DFT results

## Mg2NiPt (Cmmm)
r²SCAN results
volume: 15 Å³ per atom

## PaOCl2 (Pbam)
r²SCAN results
volume: 23 Å³ per atom

## Fr₂CrBr₄ (No. 139)
r²SCAN+U+rVV10 results
volume: 37 Å³ per atom

## LaAgTe₂ (No. 14)
r²SCAN+rVV10 results
volume: 34 Å³ per atom

## La₂Pt₉Zn (No. 65)
r²SCAN results
volume: 19 Å³ per atom

## Sc₄Ru₃Sn (No. 166)
r²SCAN results
volume: 18 Å³ per atom

## Sr₄PBr₅ (No. 12)
r²SCAN+rVV10 results
volume: 35 Å³ per atom

## Cu₅Au₂Al₂ (No. 12)
r²SCAN results
volume: 14 Å³ per atom

## EuOsO₄ (No. 2)
r²SCAN results
volume: 13 Å³ per atom

## ordered CoGa₀.₅Al₀.₅ (No. 123)
r²SCAN results
volume: 12 Å³ per atom

## CaPb₂Br₆ (No. 166)
r²SCAN+rVV10 results
volume: 34 Å³ per atom

## Li3AgSe2 (Ibam)
r²SCAN results
volume: 20 Å³ per atom

## Na₄LaY₃Te₈ (No. 166)
r²SCAN+rVV10 results
volume: 32 Å³ per atom

## Au₂Zn (No. 63)
r²SCAN results
volume: 16 Å³ per atom

## Tl₃La₂NpSe₆ (No. 12)
r²SCAN+rVV10 results
volume: 31 Å³ per atom

## Na4Ti5O12 (P-3)
r²SCAN results
volume: 11 Å³ per atom
measured: Na4Ti5O12 (P3): volume 11.15 Å³/atom (295 K, diffraction)

## ScHf₂Co₃ (No. 123)
r²SCAN results
volume: 16 Å³ per atom

## Pt₂ZrGa (No. 63)
r²SCAN results
volume: 17 Å³ per atom

## BiMnAlO₅ (No. 55)
r²SCAN+U results
volume: 11 Å³ per atom

## KLiSiP₂ (No. 12)
r²SCAN results
volume: 22 Å³ per atom

## Ca₂RuPdN (No. 123)
r²SCAN results
volume: 18 Å³ per atom

## La2C2S (C2/c)
r²SCAN results
volume: 21 Å³ per atom

## Ag₅Zn₆Al (No. 12)
r²SCAN results
volume: 16 Å³ per atom

## Ba₂Zn₃F₁₀ (No. 12)
r²SCAN results
volume: 14 Å³ per atom